Simulation summary

bcc elemental iron (No. 229); WC; density of states within about 0.2 eV of the Fermi energy 0.947 states/eV per atom; mean Fermi speed 4.265 10⁵ m/s; spin polarization around the Fermi energy 42.35 %; largest local magnetic moment (spin contribution) 2.098 μB; vs expt.: ordered moment 2.2 μB (for Fe, neutron scattering)
As1 Ga2 P3 Sb2 (No. 156); WC; density of states within about 0.2 eV of the Fermi energy 0.323 states/eV per atom
C1 Cu1 Mn2 (No. 166), on the lattice of Mn2ZnC; optB86b-vdW; density of states within about 0.2 eV of the Fermi energy 0.564 states/eV per atom; mean Fermi speed 2.764 10⁵ m/s; spin polarization around the Fermi energy -13.51 %; largest local magnetic moment (spin contribution) 2.478 μB
Co2 Ir1 Mo4 Rh1 (No. 123); DFT (PBEsol); density of states within about 0.2 eV of the Fermi energy 0.582 states/eV per atom; arithmetic mean of the Voigt and Reuss shear moduli 149.2 GPa; VRH Young's modulus 383.7 GPa; elastic modulus C$_{11}$ 406.0 GPa; elastic modulus C$_{12}$ 270.8 GPa; elastic modulus C$_{13}$ 211.1 GPa